DFT results

With LC-ωPBE, we obtain for C40 chromium disilicide a calculated direct band gap of 6.125 eV. When CrSi2 (P6222) is measured, the smallest direct gap is 0.67 eV (optical absorption).
Calculations on CdPb4STe4 in R-3m (+0.8% biaxial strain in the (0001) plane) with HSE06 hybrid DFT yield a calculated direct band gap of 1.064 eV, an E_strain of 0.863 meV atom⁻¹ and a mean in-plane stress σ_∥ (positive = tensile) of 0.544 GPa.
Calculations on GeHfN4Pb2 in Cm (on the lattice of Sn2HfGeN4) with HSE06 hybrid DFT yield a calculated direct band gap of 2.966 eV.
Calculations on F6NO2P in C2/m (at 3 GPa) with HISS yield a calculated direct band gap of 7.179 eV.
Calculations on intermetallic NbIrSn in F-43m (+1.6% biaxial strain in the (001) plane, other dimensions held) with DD-r2SCANH yield a calculated direct band gap of 1.504 eV.
With HSE06 hybrid DFT, we obtain for germanium ditelluride in Fdd2 (-3% biaxial strain in the (001) plane) a calculated direct band gap of 1.252 eV.
With LC-ωPBE, we obtain for CsNO3 in R3m a calculated direct band gap of 11.02 eV.
Calculations on 2H-molybdenum ditelluride (+2% uniaxial strain along [0001], other dimensions held) with DD-r2SCANH yield a calculated direct band gap of 1.394 eV. As measured, unstrained MoTe2 (P63/mmc) has a smallest direct gap of 1.03 eV (room-temperature photoluminescence).